Computed values

| Compound | Space group | Case | measured | Functional | Remark | Result |
|---|---|---|---|---|---|---|
| La2CrO6 | I-42m | - | - | GGA-PBE | - | cell length a 4.299 Å; unit-cell parameter c 15.61 Å; density 4.903 g/cm³; avg. NN distance rNN 2.000 Å |
| CdHg4Se5 | R3m, no. 160 | - | - | PET-MAD-S 1.6+D3(BJ) (machine-learned potential) | - | volume 29.1 A^3/atom |
| Zn6WTeN8 | Pm | +2.4% uniaxial strain along [001] | - | GGA-PBEsol | - | theoretical band gap 1.10 eV |
| 4H-SiC | - | - | SiC (3-layer polytype, F-43m): highest zone-centre phonon = 795 cm⁻¹ (Raman) | RPBE | without LO-TO splitting | highest Γ-point phonon frequency 905 1/cm |